Formula, Symmetry, System, Functional, Remark, Result, experiment
MgHf2O5, Cmcm, -, GGA-PBEsol, -, computed smallest direct gap 4.841 eV, -
MoGeSi (0 1 0) surface, Fdd2, 8.8 Å film, r2SCAN+rVV10, doubtful: it includes the strain energy of another functional's geometry, surface energy 1.79 J/m², -
hcp ruthenium (0001) surface, -, 4.2 Å film, AM05, -, work function 5.01 eV, "work function 5.4 eV (hcp, single crystal, (0001) face)"
gallium nitride, -, "(110)-oriented film, about 10 Å thick", GGA-PBEsol, -, electron affinity 4.25 eV, -
ordered Hf0.5Ti0.5N, P-6m2, -, rSCAN, -, density of states within about 0.4 eV of the Fermi level 0.261 states/eV per atom, -
RuPb2 (1 0 0) surface, P42/mnm, 10.1 Å film, PW91, -, density of states within about 0.2 eV of the Fermi level 0.698 states/eV per atom, -
MoSSe, P-6m2, "P_S center, 25% P", HSE, doubtful, net spin moment of the cell 0.120 μB; largest spin moment on one atom 0.104 μB, -
GaAlB2N4, Cm, "(010) surface, 7.1 Å film", GGA-PBE, doubtful: it includes the strain energy of another functional's geometry, surface energy 1.13 J/m², -
YScB4, Immm, -, revPBE, doubtful: it includes the strain energy of another functional's geometry, formation energy -0.65 eV per atom, -
InGa2Sb3, I-4m2, "(100) surface, 4.4 Å film", r²SCAN, -, electron affinity 4.01 eV, -
CrW3C2N2, Fmm2, "neutral Cr_W center (next to 4 C and 2 N), under -2.4% of biaxial strain in the (001) plane (on the ordered crystal's own axes), 24-atom cell", GGA-PBEsol, -, density of states within about 0.4 eV of the Fermi level 0.374 states/eV per atom, -
cuprite-type silver oxide, Pn-3m, -, SevenNet-0 (machine-learned potential), -, volume 18.9 Å³ per atom, volume 17.50 Å³/atom (diffraction)
ordered FeS0.5Se0.5, P4mm, -, rev-vdW-DF2, -, lattice constant a 3.614 Å; lattice constant c 5.205 Å; density 5.440 g/cm³; mean distance to the nearest neighbour 2.194 Å; mean spacing of the layers 5.205 Å, -
ZrTiP2Cl2, -, "Ga_Ti center in a sheet, 1 in 6", MACE-MPA-0 (machine-learned potential), -, substitution energy 0.78 eV, -
lanthanum lutetium oxide, P21/m, -, RPBE, doubtful, hole mass (harmonic mean over directions) 3.979 m_e, -
MgZn2O3, Cmc21, -, SevenNet-0 (machine-learned potential), -, volume 12.4 Å³ per atom, -